Computed values

Compound  Symmetry  Case  Theory  Remark  Result  observed
rocksalt PbTe  No. 225  +2% biaxial strain parallel to (001), zero out-of-plane strain  GGA-PBEsol  -  average distance from each atom to its closest neighbor 3.222 Å; shortest Te nearest-neighbour distance 3.222 Å; longest Te–X distance (X = first-shell neighbor) 3.286 Å  -
TaWS3Se  -  2D sheet  GGA-PBE  doubtful  vacuum work function 5.63 eV  -
ilmenite-type MnGeO3  No. 148  -  PBE+U  -  largest local spin magnetic moment μ_spin 4.629 Bohr magnetons  ordered moment 4.6 μB (for Mn, at 4.2 K, by neutron diffraction, on a powder)
ordered Ge0.375Si0.625  No. 160  -  PET-MAD-S 1.6 (machine-learned potential)  -  volume per atom 21.1 Å³/atom  -
In3Al2B3N8  No. 25  -  PBE+D3(BJ)  -  density 4.252 g/cm^3; average distance from each atom to its closest neighbor 1.676 Å; length of lattice vector a 2.907 Å; lattice parameter b 6.576 Å; length of lattice vector c 11.09 Å; average In-site bond length (3 nearest neighbors) 2.028 Å  -
TaNb2CO2  No. 8  -  r²SCAN  -  volume per atom 11.4 Å³/atom  -
Pr2O3  No. 164  under uniaxial strain of +1.5% in the [1-100] direction  SevenNet-0 (machine-learned potential)  -  volume per atom 16.2 Å³/atom  unstrained Pr2O3 (P321): volume 15.40 Å³/atom (diffraction)
MnO  No. 119  -  r²SCAN  -  largest local spin magnetic moment μ_spin 4.173 Bohr magnetons  MnO (Fm-3m): ordered moment 5 μB (for Mn, neutron diffraction)
NbWTi2O8  Pm  +2.4% biaxial strain in the (100) plane  GGA-PBEsol  -  volume per atom 11.1 Å³/atom  -
MgNiTe2  P-4m2  -  revPBE  -  formation energy -0.24 eV/atom  -
InGaPAs  No. 25  -  GGA-PBEsol  -  volume per atom 23.9 Å³/atom  -
InP  R-3m  at 12 GPa  GW (G0W0@PBE)  -  calculated band-gap energy 0.79 eV  InP (F-43m) at ambient pressure: band gap 1.35 eV (300 K)
t-ZrO2  -  -  HSE  -  calculated band-gap energy 5.75 eV  band gap 5.8 eV (tetragonal)
LiLu2ZnIn2  No. 187  -  r2SCAN+D3(BJ)  -  calculated band-gap energy 0.00 eV  -
W2Mo2SSe7  P3m1  -2.4% biaxial strain in the (0001) plane  PBE+D3(BJ)  -  length of lattice vector a 3.185 Å; length of lattice vector c 25.59 Å; density 8.456 g/cm^3; average distance from each atom to its closest neighbor 2.498 Å; shortest S nearest-neighbour distance 2.398 Å; longest S–X distance (X = first-shell neighbor) 2.398 Å  -
BaSrHf2O6  No. 123  -  GGA-PBE  -  calculated direct band gap 3.880 eV  -
CdMnTe2  No. 164  -  LDA  doubtful  average DOS within approximately ±0.2 eV of the Fermi level 0.679 states/eV per atom  -
TaW3S6Te2  No. 187  under biaxial strain of +3% in the (0001) plane  PBE+D3(BJ)  -  relative change in the (0001) interplanar spacing -0.925 %  -
CoAg2Cu  No. 10  under biaxial strain of -0.8% in the (010) plane  GGA-PBEsol  -  length of lattice vector a 4.643 Å; lattice parameter b 2.681 Å; length of lattice vector c 4.730 Å; density 10.16 g/cm^3; average distance from each atom to its closest neighbor 2.681 Å; shortest Co nearest-neighbour distance 2.681 Å  -
NbSe2  -  2D sheet, biaxial strain ε∥ = +1%  LDA  -  vacuum work function 5.82 eV  -
hcp Ni  No. 194  +3% biaxial strain parallel to (0001), zero out-of-plane strain  EAM (force field)  -  frequency of the lowest Γ-point optical mode (negative values denote imaginary frequencies) 141.6 cm-1  -
Rb2BiPb3  R-3m  -  SevenNet-l3i5 (machine-learned potential)  -  elastic modulus C44 5.72 GPa; Poisson's ratio (Voigt–Reuss–Hill average) 0.375; longitudinal sound speed in the polycrystalline material 2.158 km s⁻¹; transverse elastic wave velocity in the polycrystal 0.965 km s⁻¹; θD^el 96.21 K  -
MoP  P63/mmc  -  LAK  -  volume per atom 14.8 Å³/atom  MoP (P-6m2): volume 14.35 Å³/atom (diffraction)
zinc-blende InSb  F-43m  -  r²SCAN  doubtful: the gap is so narrow that the bands may be crossed or inverted  calculated band-gap energy 0.02 eV  band gap 0.17 eV (zincblende, 300 K)